Computed values

triclinic Ce<sub>6</sub>Si<sub>4</sub>S<sub>17</sub> [P-1] / revPBE / length of lattice vector a: 9.118 Å / cell length b: 10.195 Å / unit-cell parameter c: 14.587 Å / lattice angle α: 82.18 degrees / interaxial angle β: 86.35 degrees / unit-cell parameter γ: 89.06 degrees
L21 Ru<sub>2</sub>TiSn / r2SCAN+rVV10 / length of lattice vector a: 6.234 Å
monoclinic K<sub>3</sub>CdB<sub>5</sub>O<sub>10</sub> [P2<sub>1</sub>/c] / r2SCAN / length of lattice vector a: 7.572 Å / cell length b: 19.115 Å / unit-cell parameter c: 8.327 Å / interaxial angle β: 120.09 degrees
monoclinic Ti<sub>3</sub>O<sub>5</sub>(OH)<sub>2</sub> (hydrogen trititanate) [C2/m] / HSEsol / length of lattice vector a: 15.983 Å / cell length b: 3.709 Å / unit-cell parameter c: 9.307 Å / interaxial angle β: 99.56 degrees
cubic cesium tin chloride / HSE06+D3 / length of lattice vector a: 5.521 Å; vs experiment: a = 5.589 Å (powder XRD)
chalcostibite copper antimony disulfide [Pnma] / HSEsol / length of lattice vector a: 5.982 Å / cell length b: 3.762 Å / unit-cell parameter c: 14.327 Å; vs experiment: a = 6.018, b = 3.796, c = 14.495 Å (diffraction, on the paper's own axes)
C14 HfAl<sub>2</sub> [P6<sub>3</sub>/mmc] / PBEsol / length of lattice vector a: 5.213 Å / unit-cell parameter c: 8.625 Å; vs experiment: a = 5.25, c = 8.68 Å
tetragonal Mn<sub>7</sub>SiO<sub>12</sub> [I4<sub>1</sub>/acd] / vdW-DF3-opt2 / length of lattice vector a: 9.448 Å / unit-cell parameter c: 18.592 Å; vs experiment: a = 9.432, c = 18.703 Å (braunite, single crystal, X-ray diffraction)
AlB2-type manganese diboride / r2SCAN0 / length of lattice vector a: 3.040 Å / unit-cell parameter c: 3.172 Å; vs experiment: a = 3.006, c = 3.037 Å (powder X-ray diffraction)
alpha-dysprosium(III) sulfide / r2SCANh / length of lattice vector a: 7.296 Å / cell length b: 3.873 Å / unit-cell parameter c: 15.144 Å; vs experiment: a = 10.609, b = 3.864, c = 10.429 Å (diffraction, on the paper's own axes)
half-Heusler HfCoSb [F-43m] / r2SCAN+rVV10 / length of lattice vector a: 6.009 Å; vs experiment: a = 6.038 Å
monoclinic BaAl<sub>4</sub>Se<sub>7</sub> [Pc] / r2SCANh / length of lattice vector a: 7.682 Å / cell length b: 6.565 Å / unit-cell parameter c: 14.834 Å / interaxial angle β: 120.99 degrees
GdFeO3-type barium zirconium sulfide / r2SCAN+D3 / length of lattice vector a: 7.095 Å / cell length b: 9.984 Å / unit-cell parameter c: 7.004 Å; vs experiment: a = 7.061, b = 9.977, c = 7.014 Å (powder XRD, on the paper's own axes)
tephroite (manganese orthosilicate) / r2SCAN0 / length of lattice vector a: 10.528 Å / cell length b: 6.236 Å / unit-cell parameter c: 4.874 Å; vs experiment: a = 10.596, b = 6.257, c = 4.902 Å (diffraction, on the paper's own axes)
half-Heusler LuPtBi [F-43m] / HSEsol / length of lattice vector a: 6.559 Å; vs experiment: a = 6.578 Å (single crystal, X-ray diffraction)
green phase Gd211 / BLYP / length of lattice vector a: 12.498 Å / cell length b: 5.825 Å / unit-cell parameter c: 7.475 Å; vs experiment: a = 12.321, b = 5.724, c = 7.226 Å (diffraction, on the paper's own axes)
cotunnite-type SrH2 [Pnma] / BLYP / length of lattice vector a: 6.460 Å / cell length b: 3.888 Å / unit-cell parameter c: 7.390 Å; vs experiment: a = 6.382, b = 3.874, c = 7.322 Å (powder X-ray diffraction, on the paper's own axes)
L21-Ni<sub>2</sub>TiAl / r2SCAN+D3 / length of lattice vector a: 5.814 Å; vs experiment: a = 5.85 Å (L2_1 (Heusler))
stannite copper cadmium tin selenide [I-42m] / MS2 / length of lattice vector a: 5.836 Å / unit-cell parameter c: 11.482 Å; vs experiment: a = 5.829, c = 11.404 Å (stannite, ceramic, 300 K, powder XRD)
palmierite-type barium orthovanadate / vdW-DF-cx / length of lattice vector a: 5.740 Å / unit-cell parameter c: 21.262 Å; vs experiment: a = 5.791, c = 21.321 Å (diffraction)
beta-beryllium iodide / HSE06 (remark: it relaxed far from the starting structure) / length of lattice vector a: 13.085 Å / unit-cell parameter c: 21.118 Å; vs experiment: a = 12.19, c = 21.325 Å (diffraction)
tetragonal thallium monoselenide / LDA / length of lattice vector a: 7.809 Å / unit-cell parameter c: 6.880 Å; vs experiment: a = 8.036, c = 7.014 Å (TlSe type (tI16))
witherite (barium carbonate) [Pnma] / SCAN / length of lattice vector a: 6.350 Å / cell length b: 5.320 Å / unit-cell parameter c: 8.956 Å; vs experiment: a = 6.434, b = 5.316, c = 8.906 Å (diffraction, on the paper's own axes)
monoclinic CsBi<sub>4</sub>Te<sub>6</sub> (cesium bismuth telluride) [C2/m] / SCAN / length of lattice vector a: 52.104 Å / cell length b: 4.418 Å / unit-cell parameter c: 14.494 Å / interaxial angle β: 100.89 degrees; vs experiment: a = 51.92, b = 4.402, c = 14.512 Å (single crystal, 293 K, single-crystal X-ray diffraction, on the paper's own axes)
R-phase bismuth ferrite / AM05 / length of lattice vector a: 5.551 Å / unit-cell parameter c: 13.731 Å; vs experiment: a = 5.56, c = 13.75 Å (rhombohedral perovskite, 298 K, X-ray diffraction)
LiZnN [F-43m] / HSE06+D3 / length of lattice vector a: 4.791 Å; vs experiment: a = 4.877 Å (fluorite type)
monoclinic KOH (potassium hydroxide) [P2<sub>1</sub>/c] / BEEF-vdW / length of lattice vector a: 6.307 Å / cell length b: 4.081 Å / unit-cell parameter c: 8.152 Å / interaxial angle β: 115.11 degrees; vs experiment: a = 5.947 Å (77 K, neutron powder diffraction, on the paper's own axes)
orthorhombic KIn(TeO<sub>3</sub>)<sub>2</sub> [Pnma] / PBEsol / length of lattice vector a: 13.193 Å / cell length b: 5.863 Å / unit-cell parameter c: 8.240 Å; vs experiment: a = 13.304, b = 5.834, c = 8.251 Å (298 K, diffraction, on the paper's own axes)
trigonal PdTe<sub>2</sub> (palladium ditelluride) [P-3m1] / LAK / length of lattice vector a: 4.168 Å / unit-cell parameter c: 5.493 Å; vs experiment: a = 4.036, c = 5.128 Å (CdI2 type)
Sr2PbO4-type cadmium stannate / HSE06 / length of lattice vector a: 5.562 Å / cell length b: 9.972 Å; vs experiment: a = 5.546, b = 9.888, c = 3.193 Å (diffraction, on the paper's own axes)
C15 Laves phase CeIr<sub>2</sub> / AM05 / length of lattice vector a: 7.511 Å; vs experiment: a = 7.571 Å (C15 Cu2Mg type)
cubic perovskite barium iridate / HSEsol / length of lattice vector a: 3.973 Å; vs experiment: a = 4.101 Å (diffraction)